First-principles data

| Crystal | Space group | System | Functional | Volume per atom [Å³/atom] | experimental value |
|---|---|---|---|---|---|
| CsYW2O8 | P-3m1, no. 164 | - | PBEsol | 21 | - |
| In2GeSTe2 | Fmm2, no. 42 | - | HSE06 | 27 | - |
| Y2Sc2AlN5 | R-3m, no. 166 | - | HSE06 | 12 | - |
| α-PbO2-type TiO2 | - | uniaxial strain ∥ [010]: +1.2% | Buckingham (force field) | 10 | unstrained TiO2 (P42/mnm): volume 10.41 Å³/atom (diffraction) |
| YAgS2 | P-3m1 | - | r²SCAN | 22 | - |
| RbInPH | P63mc | - | mBEEF | 26 | - |
| TiAl3 | Fmmm, no. 69 | - | r²SCAN | 16 | - |
| NaSrInF6 | P312, no. 149 | external pressure of 5 GPa | PBEsol | 15 | - |